Within HSEsol, SbAsTa2O8 in P1 is found to have a calculated energy gap of 3.42 eV.

Within DFT (PBE), RuCrN₂ in No. 156 is found to have a calculated energy gap of 0.00 eV.

Within DFT (PBE), Sr₆CN₂Te in No. 123 (at 4 GPa) (remark: doubtful: the gap is so narrow that the bands may be crossed or inverted) is found to have a calculated energy gap of 0.13 eV.

Within WC, Co₃PdSi₄ in No. 146 (+2% biaxial strain in the (10-10) plane) is found to have a calculated energy gap of 0.00 eV.

Within DFT (PBE), Hf₂TiNbN₄ in No. 65 (-0.5% biaxial strain in the (001) plane) is found to have a calculated energy gap of 0.00 eV.

AgGaSSe in No. 38 was studied in r²SCAN+D3(BJ), where its calculated energy gap equals 0.00 eV. As measured, AgGaSSe (alloy, I-42d) has a band gap of 2.33 eV (nanostructure, UV-vis absorption edge extrapolation).

ordered Rb₃P₀.₅As₀.₅ in No. 187 (on the lattice of K6PAs) was studied in PBE+D3(BJ) (remark: doubtful: so small a gap may close between the k-points), where its calculated energy gap equals 0.02 eV.

Within DFT (PBE), Na₂NiO₆ in No. 148 (on the lattice of Na2PdO6) is found to have a calculated energy gap of 0.00 eV.

BaTiO₃ (BTO) in No. 38 (+3% uniaxial strain along [010]) was studied in r²SCAN0, where its calculated energy gap equals 4.92 eV. When BaTiO3 (P4mm) is measured, the band gap is 3.3 eV (n-type).

rutile tin dioxide was studied in HSE06 hybrid DFT, where its calculated energy gap equals 2.37 eV. In experiments on it, the band gap is 3.6 eV (tetragonal).

ordered Ge₀.₇₅Sn₀.₂₅O₂ in No. 12 was studied in HSE06 hybrid DFT, where its calculated energy gap equals 3.15 eV.

Within DFT (PBEsol), ZrO₂ (zirconium dioxide) in No. 137 (+2% uniaxial strain along [001], other dimensions held) is found to have a calculated energy gap of 4.08 eV. As measured, unstrained ZrO2 (tetragonal, P42/nmc) has a band gap of 5.8 eV.

Within PBEsol+D3, As2Te3 in C2/m is found to have a calculated energy gap of 0.00 eV. When it is measured, the band gap is 1.0 eV (monoclinic, 0 K).

BiSbSe₃ in No. 160 was studied in PBE+D4, where its calculated energy gap equals 0.00 eV.

Within vdW-DF-cx, ZnSiPAs in No. 160 (-1% biaxial strain in the (0001) plane) is found to have a calculated energy gap of 0.00 eV.

cubic STO in No. 221 (-0.75% biaxial strain in the (111) plane) was studied in PBE0, where its calculated energy gap equals 4.07 eV. Experiment gives unstrained SrTiO3 (Pm-3m) a band gap of 3.2 eV (bulk).

CsTe₂O₆ in No. 227 was studied in DFT-LDA, where its calculated energy gap equals 0.00 eV. Measurements on CsTe2O6 (R-3m) find a band gap of 1.36 eV (powder, diffuse reflectance).

Within DFT (PBE), ordered In₀.₅Ga₀.₅Sb in No. 26 is found to have a calculated energy gap of 0.00 eV. In experiments on In0.5Ga0.5Sb (alloy, F-43m), the band gap is 0.43 eV.

MgSnTa₂O₈ in No. 38 (-1% biaxial strain in the (010) plane) was studied in r²SCAN0, where its calculated energy gap equals 4.62 eV.

Ga₇CCl₁₂ in No. 148 (at 4 GPa) was studied in DFT (PBE), where its calculated energy gap equals 0.00 eV.

alpha-Si3N4 in P31c was studied in DFT (PBEsol), where its calculated energy gap equals 4.54 eV. As measured, it has an optical gap of 5.6 eV (powder, diffuse reflectance edge).

Within PBE0@PBE, In₂O₃ (indium(III) oxide) in No. 152 (-1% biaxial strain in the (11-20) plane) is found to have a calculated energy gap of 2.23 eV. When unstrained In2O3 (Ia-3) is measured, the band gap is 2.6 eV.

brookite (titanium dioxide) (-1.2% biaxial strain in the (001) plane) was studied in DFT-LDA, where its calculated energy gap equals 2.22 eV. In the lab, unstrained TiO2 (brookite, Pbca) shows a band gap of 3.2 eV (approximate).

Within HSE06 hybrid DFT, Sb4SeTe5 in P1 (-1% biaxial strain in the (010) plane) is found to have a calculated energy gap of 0.30 eV.